{"compound": "Ca3 Sn2 Sr1", "space_group": "No. 26", "method": "r2SCAN meta-GGA", "Sn 5s orbital occupancy per atom": 1.7, "normalized first moment of the occupied Sn 5s projected density of states about the VBM [eV]": -6.67, "Sn 5p orbital occupancy per atom": 4.5, "normalized first moment of the occupied Sn 5p projected density of states about the VBM [eV]": -1.17}
{"compound": "Al1 Co2 Pr2", "space_group": "No. 15", "method": "r2SCAN meta-GGA", "interband imaginary permittivity ε″ at 0.5 eV": 70, "interband imaginary permittivity ε″ at 0.75 eV": 54, "interband imaginary permittivity ε″ at 1 eV": 43, "interband imaginary permittivity ε″ at 1.25 eV": 38, "interband imaginary permittivity ε″ at 1.5 eV": 34, "interband imaginary permittivity ε″ at 2 eV": 25}
{"compound": "Cu2 F8 Pd1", "space_group": "No. 14", "method": "r2SCAN meta-GGA", "electron effective mass [mₑ]": 17.00}
{"compound": "Fe1 O12 V5", "space_group": "No. 1", "method": "r²SCAN+U", "shear modulus [GPa]": 33.2, "Young's modulus E [GPa]": 85.6, "Poisson's ratio": 0.29, "density [g/cm³]": 3.43, "hydrostatic bulk modulus [GPa]": 67.8, "elastic anisotropy (universal index)": 0.45}
{"compound": "Co1 Hf2 Zr1", "space_group": "No. 62", "method": "r2SCAN meta-GGA", "D(EF) with spin-orbit interaction [per eV per atom]": 1.20, "binding energy per atom relative to free atoms (SOC included) [eV atom⁻¹]": 5.71}
{"compound": "C22H24Cl4Cu2N6S2", "space_group": "No. 2", "method": "r²SCAN+rVV10", "C 2p orbital occupancy per atom": 2.7, "normalized first moment of the occupied C 2p projected density of states about the VBM [eV]": -5.57, "S 3p orbital occupancy per atom": 3.9, "normalized first moment of the occupied S 3p projected density of states about the VBM [eV]": -3.01, "Cl 3p orbital occupancy per atom": 5.6, "normalized first moment of the occupied Cl 3p projected density of states about the VBM [eV]": -1.75}
{"compound": "Ag1 Cr4 Fe1 Se8", "space_group": "No. 216", "method": "r2SCAN meta-GGA", "bulk-to-shear modulus ratio": 2.63, "compressional wave velocity [km s⁻¹]": 4.47, "sound velocity vT (shear mode) [km s⁻¹]": 2.25, "vm [km s⁻¹]": 2.52, "Debye temperature [K]": 271, "lower limit of lattice thermal conductivity [W m⁻¹ K⁻¹]": 0.65}
{"compound": "C16H30Cl4N4O2U", "space_group": "No. 2", "method": "r²SCAN+rVV10", "shortest H–C distance [Å]": 1.08, "shortest N–C distance [Å]": 1.33, "shortest U–O distance [Å]": 1.78, "shortest H–Cl distance [Å]": 2.52}
{"compound": "fcc Cu", "method": "r2SCAN meta-GGA", "small-sphere absorption in water over the 400–700 nm range [μm²/μm³]": 28, "small-sphere absorption in water over the 700–1350 nm range [μm²/μm³]": 1.3}
{"compound": "Ce1 Cs1 Ni1 S3", "space_group": "No. 63", "method": "r²SCAN+rVV10", "shortest Ni–S distance [Å]": 2.28, "shortest Ce–S distance [Å]": 2.71, "shortest Cs–S distance [Å]": 3.53}
{"compound": "Hf1 Sc3 Y1", "space_group": "No. 2", "method": "r2SCAN meta-GGA", "formation energy [eV atom⁻¹]": 0.07}
{"compound": "Ca1 In1", "space_group": "No. 65", "method": "r2SCAN meta-GGA", "avg. Bader vol. (Ca) [Å³]": 15.8, "avg. Bader vol. (In) [Å³]": 40.7}
{"compound": "Ca6AlCr3Si6O24", "space_group": "C2/c", "method": "r²SCAN+U", "EFG Vzz (Al) [×10²¹ V/m²]": 0.88, "asymmetry parameter of the electric field gradient at Al": 0.20, "magnitude of e²qQ/h at the Al site [MHz]": 3.12, "position of the highest-frequency peak in the aluminum NQR spectrum [MHz]": 0.928}
{"compound": "Ag4 Mg3 Sn2", "space_group": "No. 12", "method": "r2SCAN meta-GGA", "small-sphere absorption in water over the 400–700 nm range [μm²/μm³]": 12, "small-sphere absorption in water over the 700–1350 nm range [μm²/μm³]": 4.4}
{"compound": "Al1 Ni2 Zr1", "space_group": "No. 225", "method": "r2SCAN meta-GGA", "real part of the dielectric function at 633 nm": 12, "imaginary relative permittivity (2nk) at 633 nm": 12}
{"compound": "Fe4 Ge4 Tm3", "space_group": "No. 71", "method": "r2SCAN meta-GGA", "avg. Bader vol. (Tm) [Å³]": 15.2, "avg. Bader vol. (Fe) [Å³]": 14.2, "avg. Bader vol. (Ge) [Å³]": 21.4}
{"compound": "BaPt2Al", "space_group": "Pmmn", "method": "r2SCAN meta-GGA", "avg. Bader vol. (Ba) [Å³]": 27.6, "avg. Bader vol. (Pt) [Å³]": 29.5, "avg. Bader vol. (Al) [Å³]": 8.5}
{"compound": "C7H12N2O2", "space_group": "No. 2", "method": "HSE06 hybrid DFT", "calculated direct band gap [eV]": 6.27, "calculated Eg^SOC [eV]": 6.14}
{"compound": "LaZr", "space_group": "Pbcm", "method": "r2SCAN meta-GGA", "real part of the dielectric function at 633 nm": -9.1, "imaginary relative permittivity (2nk) at 633 nm": 27}
{"compound": "Co2 Ni1 V1", "space_group": "No. 123", "method": "r2SCAN meta-GGA", "reflectance at 450 nm [%]": 68, "reflectance at 550 nm [%]": 67, "reflectance at 633 nm [%]": 69, "reflectance at 650 nm [%]": 69}
{"compound": "S1 Se3 Sr4", "space_group": "No. 13", "method": "r²SCAN+rVV10", "distance to the convex hull [meV per atom]": 5, "atomisation energy per atom [eV atom⁻¹]": 4.78, "density [g/cm³]": 4.35}
{"compound": "B2 F8 Mg1", "space_group": "No. 12", "method": "r²SCAN+rVV10", "pressure derivative of the band gap [meV/GPa]": 155, "calculated band-gap deformation potential dE_g/d ln V [eV]": -2.92, "calculated derivative of the smallest direct gap with respect to ln V [eV]": -2.73, "hydrostatic bulk modulus [GPa]": 18.9}
{"compound": "Br4 Cs1 Rb1 Zn1", "space_group": "No. 11", "method": "r²SCAN+rVV10", "splitting of the top two valence bands [eV]": 0.00}
{"compound": "Cu1 Sb2 Y1", "space_group": "No. 129", "method": "r2SCAN meta-GGA", "real part of the dielectric function at 633 nm": 5.0, "imaginary relative permittivity (2nk) at 633 nm": 17}
{"compound": "Te1 Zr7", "space_group": "No. 225", "method": "r2SCAN meta-GGA", "real part of the dielectric function at 633 nm": -3.1, "imaginary relative permittivity (2nk) at 633 nm": 21}
{"compound": "EuAsO2Cl", "space_group": "P21/m", "method": "r2SCAN meta-GGA", "net spin moment [μB per atom]": 1.40}
{"compound": "Br4 Co1 Tl2", "space_group": "No. 11", "method": "r²SCAN+U+rVV10", "EFG Vzz (Co) [×10²¹ V/m²]": 1.11, "asymmetry parameter of the electric field gradient at Co": 0.13, "magnitude of e²qQ/h at the Co site [MHz]": 11.2, "position of the highest-frequency peak in the cobalt NQR spectrum [MHz]": 2.41}
{"compound": "Mg1 Sn1 Zr2", "space_group": "No. 139", "method": "r2SCAN meta-GGA", "Zr 4d orbital occupancy per atom": 3.3, "barycentre of the filled part of the Zr 4d band referenced to the Fermi energy [eV]": -1.41, "Sn 5s orbital occupancy per atom": 1.4, "barycentre of the filled part of the Sn 5s band referenced to the Fermi energy [eV]": -7.99, "Sn 5p orbital occupancy per atom": 3.4, "barycentre of the filled part of the Sn 5p band referenced to the Fermi energy [eV]": -2.77}
{"compound": "C20H18N4O15P2V4", "space_group": "No. 2", "method": "r²SCAN+rVV10 shifted to the HSE06 gap", "refractive index n (λ → ∞)": 1.86, "ion-clamped dielectric constant": 3.45, "RI at 589 nm": 1.93, "long-wavelength refractive-index anisotropy": 0.257, "birefringence value (Δn) at λ = 589 nm": 0.233, "Vd": 9.1}
{"compound": "Fe1 La1 Ni1 O6 Zn1", "space_group": "No. 8", "method": "r²SCAN+U", "formation energy [eV atom⁻¹]": -1.89}
{"compound": "C7H7BO3", "space_group": "No. 9", "method": "r²SCAN+rVV10", "volume per atom [A^3/atom]": 9.0, "expt.": "volume = 9.60 Å³/atom (120 K, diffraction)"}
{"compound": "Cl3 Ge1 Rb1", "space_group": "No. 11", "method": "r²SCAN+rVV10", "EFG Vzz (Rb) [×10²¹ V/m²]": -1.29, "asymmetry parameter of the electric field gradient at Rb": 0.09, "magnitude of e²qQ/h at the Rb site [MHz]": 4.17, "position of the highest-frequency peak in the rubidium NQR spectrum [MHz]": 2.09, "EFG Vzz (Ge) [×10²¹ V/m²]": -11.4, "asymmetry parameter of the electric field gradient at Ge": 0.09}